Computed values

We ran HSE06 on a sheet of AlBSb2 and found that its CBM depth below vacuum is 3.8 eV.
We ran SCAN on rock-salt cadmium(II) oxide (under 16 GPa pressure) and found that its atomic volume is 12 Å^3/atom. When CdO (Fm-3m) at ambient pressure is measured, the volume is 12.94 Å³/atom (diffraction).
When ordered Si0.25Ge0.75 (space group P-4m2) (under biaxial strain of -1% in the (001) plane) is calculated with HSE06 (remark: doubtful: it includes the strain energy of another functional's geometry), the strain energy E_s is 4.746 meV/atom.
When Ru3AgS3 (space group P63/m) is calculated with LDA, the atomic volume is 15 Å^3/atom.
When KInP2S7 (space group C2) (under biaxial strain of +3% in the (010) plane) is calculated with GGA-PBEsol, the directionally averaged hole effective mass (harmonic mean) is 1.068 m_0, the strain energy E_s is 4.188 meV/atom and the mean biaxial stress (tension positive) is 0.803 GPa.
When YRe2SiC (space group Cmcm) (under biaxial strain of +2% in the (001) plane) is calculated with GGA-PBE, the electronic DOS in a window of about ±0.2 eV centered on the Fermi energy is 0.479 states/eV per atom, the strain energy E_s is 10.99 meV/atom and the mean biaxial stress (tension positive) is 5.435 GPa.
When Fe6PtNi (space group P4/mmm) (+1.5% uniaxial strain along [110]) is calculated with GGA-PBEsol (remark: doubtful), the lattice parameter c is 6.036 Å.
We ran SCAN on CHfSiO6 (space group P1) (+2% biaxial strain in the (100) plane) and found that its directionally averaged hole effective mass (harmonic mean) is 2.485 m_0.
We ran LDA on CdCrSi (space group C2) and found that its electronic DOS in a window of about ±0.2 eV centered on the Fermi energy is 0.743 states/eV per atom and its highest spin magnetic moment among all atomic sites is 0.000 Bohr magnetons.
When HfZrW2S8 (space group C2/m) is calculated with PET-OMAD-S (machine-learned potential), the formation energy is -1.0 eV atom⁻¹.
When ordered CdSe0.5S0.5 (space group P-4m2) (+1.5% equibiaxial strain in (001), other strain components zero) is calculated with GGA-PBE, the calculated smallest valence-to-conduction band gap at the same k-point is 0.665 eV.
We ran GGA-PBEsol on ordered Sc0.5Al0.25In0.25N (space group Imma) (ordered Imma structure with 46% unlike-atom pairs) and found that its theoretical density is 5.485 g/cm³, its mean distance to the closest neighbouring atom is 2.183 Å, its lattice parameter a is 6.262 Å, its unit-cell parameter b is 6.287 Å and its lattice parameter c is 8.850 Å.
When Ca4CI4 (space group I4/mmm) is calculated with SevenNet-0 (machine-learned potential), the atomic volume is 30 Å^3/atom.
We ran GGA-PBE on LaPtSb (space group P-6m2) and found that its θ_D^el is 187.0 K.
When As2SeTe2 (space group R3m) is calculated with PBE+D3(BJ), the theoretical density is 6.385 g/cm³, the mean distance to the closest neighbouring atom is 2.782 Å, the lattice parameter a is 3.970 Å, the lattice parameter c is 27.67 Å and the d_min(Te–any atom) is 2.808 Å.
We ran LDA on Co3NiSi4 (space group R3) (under biaxial strain of -1% in the (11-20) plane) and found that its atomic volume is 10 Å^3/atom.
We ran r²SCAN+rVV10 on Pb2SnTiO6 (space group P4/mmm) (remark: doubtful: the differences between the cells may be largely numerical noise or rounding) and found that its directionally averaged hole effective mass (harmonic mean) is 0.526 m_0.
When a sheet of HfNBr (hafnium nitride bromide) is calculated with GGA-PBEsol, the CBM depth below vacuum is 4.1 eV.
When Sn7ZnO8 (space group Cm) is calculated with HSE06@PBE, the calculated band-gap energy is 1.2 eV.
When LiAg2 (space group Fd-3m) is calculated with GGA-PBE, the atomic volume is 20 Å^3/atom.
When ordered In0.375Ga0.5Al0.125P (space group Pm) is calculated with HSE06+D3(BJ)-ATM, the calculated band-gap energy is 1.9 eV.
When Ba2TiSnO6 (space group P4/mmm) (under biaxial strain of -1.6% in the (100) plane) is calculated with HSE06 (remark: doubtful: it includes the strain energy of another functional's geometry), the strain energy E_s is -3.275 meV/atom.
We ran PET-OMat-S (machine-learned potential) on ordered Ba0.5Sr0.5TiO3 (space group P4/mmm) (+3% [001] uniaxial strain, lateral dimensions fixed) and found that its strain energy E_s is 9.277 meV/atom and its uniaxial stress (tension positive) is 7.402 GPa.
We ran GGA-PBEsol on ordered Zr0.5Ti0.5O2 (space group I-4m2) (+1.6% equibiaxial strain in (001), other strain components zero) and found that its strain energy E_s is 9.192 meV/atom and its mean biaxial stress (tension positive) is 6.909 GPa.